First-principles data

| crystal | space group | system | measured | theory | remark | result |
|---|---|---|---|---|---|---|
| Sc2S3 | Fddd | -0.8% uniaxial strain along [001] | unstrained Sc2S3 (Fddd): band gap 2.53 eV (powder, diffuse reflection spectroscopy) | r2SCAN meta-GGA | - | calculated band gap 1.3 eV |
| tetragonal Ni₅Co₃ | P4/mmm | - | - | MACE-MPA-0 (machine-learned potential) | - | lowest optical phonon at the zone centre (negative if imaginary) 86.91 cm⁻¹ |
| hexagonal silicon dioxide (SiO₂) | P6₂22 | +1.2% uniaxial strain along [0001] | unstrained SiO2 (P42/mnm): optical gap 8.75 eV (single crystal, 290 K, optical absorption threshold) | HSE06 hybrid DFT | - | calculated smallest direct gap 7.637 eV; energy relative to the unstrained cell 0.671 meV/atom; uniaxial stress, positive in tension 1.327 GPa |
| orthorhombic KRbC₂O₂ | Cmcm | - | - | TASK | - | mean electron effective mass 0.73 m_e |
| monoclinic C₆H₁₀Te₆ | C2 | at 6 GPa | - | rVV10 | - | volume 13 Å³/atom |
| hexagonal Ti₅Ge₃C | P6₃/mcm | - | - | DFT (PBEsol) | - | formation energy -0.9 eV/atom |
| rhombohedral Sn₂NiCu₂Ag₃ | R3m | - | - | PET-OMat-S (machine-learned potential) | - | lowest optical phonon at the zone centre (negative if imaginary) 25.05 cm⁻¹ |
| orthorhombic Al₅Ni₃Co₃Ge | Cmm2 | on the lattice of Co3Ru3Al5Ge | - | DFT (PBEsol) | - | net magnetic moment 0.2 μB/atom |
| Bi2WO6 | Aea2 | - | Bi2WO6 (Aea2): a = 5.461 Å (nanostructure, powder XRD, on the paper's own axes); Bi2WO6 (Pca21): density 9.5 g/cm³ | r2SCAN meta-GGA | - | lattice constant a 5.492 Å; lattice constant b 16.61 Å; lattice constant c 5.509 Å; density 9.222 g/cm³; mean distance to the nearest neighbour 1.991 Å |
| rhombohedral Ga₃Zn₃Hf | R3̄m | - | - | DFT (PBEsol) | - | formation energy -0.2 eV/atom |
| alpha-arsenic tritelluride | C2/m | +3% uniaxial strain along [001], other dimensions held | unstrained As2Te3 (C2/m): band gap 1.0 eV (298 K) | r2SCAN+D3(BJ) | - | calculated band gap 0.5 eV |
| triclinic GaAlZn₂Ag₂Se₆ | P1 | - | - | r2SCAN+D4 | - | volume 24 Å³/atom |
| tetragonal Ru₅Rh₃ | I4̄m2 | - | - | r2SCAN meta-GGA | - | volume 14 Å³/atom |
| orthorhombic In₄AsSb₃ | Amm2 | - | - | MACE-MPA-0 (machine-learned potential) | - | energy relative to the Pmm2 order 3.560 meV/atom |
| LuNiIn2 | Cmcm | -1.2% biaxial strain in the (001) plane | - | r2SCAN meta-GGA | - | lattice constant a 4.191 Å; lattice constant b 10.13 Å; lattice constant c 7.438 Å; density 9.747 g/cm³; mean distance to the nearest neighbour 2.705 Å; shortest distance from In to its first shell of neighbours 2.645 Å |
| hexagonal VNbK₂S₄ | P6̄m2 | - | - | HSE06 hybrid DFT | doubtful: it includes the strain energy of another functional's geometry | formation energy -1.2 eV/atom |
| tetragonal YBaAs | I4/mmm | - | - | DFT (PBEsol) | - | volume 30 Å³/atom |
| tetragonal WGeO₄ | P4/mmm | - | - | r2SCAN meta-GGA | - | formation energy -1.5 eV/atom |
| monoclinic C₁₀H₄Br₂N₄S₄ | P2₁/c | at 4 GPa | - | r2SCAN+D3(BJ) | without LO-TO splitting | highest zone-center phonon frequency 3277 cm-1 |
| rhombohedral PdCoSi₄ | R3̄m | - | - | r2SCAN meta-GGA | - | formation energy -0.3 eV/atom |
| tetragonal gold (Au) | I4/mmm | - | - | DFT (PBEsol) | doubtful: the k-mesh, or the interpolation on it, may be too coarse | lattice constant a 3.469 Å; lattice constant c 2.895 Å |
| SnPbMg2Se2Te2 | P3m1 | -1% biaxial strain in the (0001) plane | - | WC | - | hole mass (harmonic mean over directions) 0.572 m_e; energy relative to the unstrained cell 1.314 meV/atom; mean in-plane stress, positive in tension -0.693 GPa |
| Pb6CdS7 | I4/mmm | - | - | GW (G0W0 from r2SCAN) | - | calculated band gap 1.1 eV |
| tetragonal osmium(VIII) oxide (OsO₄) | I4̄2m | - | - | LDA+U | - | bulk modulus 23 GPa |